Computed values

PBE run on B3 zinc oxide, +1.5% equibiaxial strain in (001) finished: cell volume per atom = 12.4 Å^3/atom [expt.: unstrained ZnO (P63mc): volume 11.90 Å³/atom (293 K, diffraction)]
LDA run on cubic Laves phase lanthanum dialuminide finished: cell volume per atom = 21.3 Å^3/atom
PBE+D3(BJ) run on B1 barium telluride, -0.75% axial strain in the [001] direction finished: cell volume per atom = 42.2 Å^3/atom [expt.: unstrained BaTe (Fm-3m): volume 42.62 Å³/atom (diffraction)]
PBE+D4 run on aluminum, under 10 GPa pressure finished: cell volume per atom = 14.4 Å^3/atom [expt.: Al (Fm-3m) at ambient pressure: volume 16.60 Å³/atom (diffraction)]
PBE run on VNbCP (space group R3m) finished: cell volume per atom = 12.6 Å^3/atom
PBEsol run on chalcopyrite lithium gallium selenide finished: cell volume per atom = 23.0 Å^3/atom [expt.: LiGaSe2 (Pna21): volume 22.98 Å³/atom (diffraction)]
SevenNet-l3i5 (machine-learned potential) run on zinc-blende ZnS (space group F-43m), +1.6% biaxial strain in the (001) plane finished: cell volume per atom = 20.5 Å^3/atom [expt.: unstrained ZnS (F-43m): volume 19.09 Å³/atom (diffraction)]
PET-OMAD-S (machine-learned potential) run on LaRu2P2 (space group I4/mmm) finished: cell volume per atom = 17.1 Å^3/atom